Simulation summary

At the r2SCAN meta-GGA level, InNb3O8 [Cmcm] shows a formation energy from the elements of -2.63 eV atom⁻¹.
At the r2SCAN meta-GGA level, monoclinic PbHf<sub>7</sub>O<sub>15</sub> [P2<sub>1</sub>, monoclinic] shows a formation energy from the elements of -3.54 eV atom⁻¹.
According to r2SCAN meta-GGA, TaSbO5 [Cc] has a formation energy from the elements of -2.27 eV atom⁻¹.
At the r2SCAN meta-GGA level, orthorhombic Dy<sub>2</sub>O<sub>3</sub> [Pnma, orthorhombic] shows a formation energy from the elements of -3.83 eV atom⁻¹. Experiment gives Dy2O3 (Ia-3) a formation enthalpy of -1864 kJ/mol (powder, 298 K, solution calorimetry).
According to r2SCAN meta-GGA, rhombohedral Ni<sub>7</sub>Al<sub>6</sub>Si<sub>2</sub> [R-3m, rhombohedral] has a formation energy from the elements of -0.60 eV atom⁻¹.
At the r2SCAN meta-GGA level, hexagonal Hf<sub>2</sub>Nb<sub>2</sub>C<sub>3</sub>As [P6<sub>3</sub>/mmc, hexagonal] shows a formation energy from the elements of -0.91 eV atom⁻¹.
According to r²SCAN+rVV10, tetragonal BaW<sub>3</sub>ReN<sub>5</sub> [P4mm, tetragonal] has a formation energy from the elements of -0.59 eV atom⁻¹.
At the r²SCAN+rVV10 level, perovskite SrHfS<sub>3</sub> [Pnma, orthorhombic] shows a formation energy from the elements of -2.12 eV atom⁻¹.
At the r2SCAN meta-GGA level, orthorhombic Ni<sub>8</sub>RhGa [Cmmm, orthorhombic] shows a formation energy from the elements of -0.10 eV atom⁻¹.
According to SCAN, tetragonal Ru<sub>2</sub>Nb<sub>3</sub>O<sub>10</sub> [P4<sub>2</sub>/mnm, tetragonal] has a formation energy from the elements of -2.34 eV atom⁻¹.
At the r2SCAN meta-GGA level, monoclinic Hf<sub>9</sub>Ta<sub>7</sub>N<sub>24</sub> [C2, monoclinic] shows a formation energy from the elements of -1.57 eV atom⁻¹.
According to r²SCAN+rVV10, cinnabar HgTe [P3121] has a formation energy from the elements of -0.15 eV atom⁻¹. Experimentally, HgTe (F-43m) has a formation enthalpy of -7.6 kcal/mol, or -0.165 eV/atom (298 K).